Computed values

At the PBEsol on HSE06 bands with spin–orbit coupling level, AlBN2 [P3m1] (-2.4% biaxial strain in the (10-10) plane) shows an electron mobility at 300 K (mean over directions) of 104.8 cm²/(V s), an electron mobility at 300 K (in the strained plane, on average) of 124.8 cm²/(V s) and an electron mobility at 300 K (normal to the strained plane) of 64.79 cm²/(V s). According to DFT-PBEsol, Li2HI [P4/mmm] has a bulk modulus of 23 GPa. According to PBEsol on HSE06 bands with spin–orbit coupling, Li2ZrN2 [P-3m1] (-0.8% (0001) biaxial strain) has an electron mobility at 300 K (mean over directions) of 48.13 cm²/(V s), an electron mobility at 300 K (in the strained plane, on average) of 64.09 cm²/(V s), a hole mobility at 300 K (mean over directions) of 81.06 cm²/(V s), a hole mobility at 300 K (in the strained plane, on average) of 107.8 cm²/(V s) and a hole mobility at 300 K (normal to the strained plane) of 27.57 cm²/(V s). At the DFT-PBEsol level, wurtzite ZnO [P63mc] shows a lattice constant a of 3.238 Å, a lattice constant c of 5.225 Å, a density of 5.698 g/cm³, a mean distance to the nearest neighbour of 1.973 Å and a shortest distance from Zn to another atom of 1.973 Å. Experiment gives ZnO (P63mc) a = 3.249, c = 5.204 Å (wurtzite) and a density of 5.6 g/cm³ (zincite). According to DFT-PBEsol, RbCl [Pm-3m] (on the lattice of CsCl) (remark: without LO-TO splitting) has a top optical phonon of 55 cm⁻¹. Experimentally, RbCl (Fm-3m) has a highest zone-centre phonon of 118 cm⁻¹ (film, far-infrared transmission). According to DFT-PBEsol, MoTaC2 [R3m] has a density of states within about 0.2 eV of the Fermi level of 0.614 states/eV per atom, a mean Fermi velocity of 3.799 10⁵ m/s, a shear modulus (Hill average) of 49.26 GPa, a Young's modulus (Hill average) of 138.5 GPa, an elastic constant C11 of 314.2 GPa and an elastic constant C12 of 220.9 GPa. According to DFT-r2SCAN, TaGeC2 [R3m] has a lowest optical phonon at the zone centre (negative if imaginary) of 101.9 cm⁻¹. According to PET-OMAD-S (machine-learned potential), cubic Laves phase YAl2 has a longitudinal speed of sound in a polycrystal of 6.101 km/s, a transverse speed of sound in a polycrystal of 3.737 km/s and an elastic Debye temperature of 454.2 K. Measurements on it find a Debye temperature of 289 K (MgCu2 type, from Bloch-Grüneisen fit to resistivity, Bloch-Grüneisen resistivity fit). According to DFT-PBEsol, TiCuAl2 [P3m1] has a volume of 15 Å³ per atom. According to GW (G0W0 from PBE), 3C-SiC [F-43m] (+2% strain applied along the [001] axis) has a theoretical band gap of 2.1 eV. Experimentally, unstrained SiC (beta, F-43m) has a band gap of 2.4 eV. According to PBEsol+D3(BJ), 2H-ZnS has a mean electron mass of 0.18 electron masses. Experimentally, it has an electron mass of 0.28 m_e (experimental value quoted from Madelung's 1992 compilation). According to DFT-PBEsol, AlBP2 [P-4m2] (+2% strain applied along the [100] axis) has a theoretical band gap of 0.4 eV. According to DFT-PBE, B1 NaBr (at 6 GPa) has a hole mass (harmonic mean over directions) of 0.853 m_e, a shear modulus (Hill average) of 18.21 GPa, a Young's modulus (Hill average) of 48.09 GPa, an elastic constant C11 of 96.41 GPa and an elastic constant C12 of 18.84 GPa. Experiment gives NaBr (Fm-3m) at ambient pressure a shear modulus of 11.4 GPa, a Young's modulus of 29 GPa and a C12 of 10.29 GPa (300 K). Experiment gives NaBr (NaCl structure, Fm-3m) at ambient pressure a C11 of 40.12 GPa (single crystal, 298 K, adiabatic, ultrasonic). At the revTPSS level, half-Heusler ZrCoSb [F-43m] shows a volume of 18 Å³ per atom. At the DFT-PBEsol level, MoIr [P-3m1] shows an energy of formation of -0.1 eV per atom. At the DFT-PBEsol level, MgZnSn [F-43m] shows a density of 5.383 g/cm³, a mean distance to the nearest neighbour of 2.753 Å, a lattice constant a of 6.359 Å and a mean distance from the Zn site to its 8 nearest neighbours of 2.753 Å.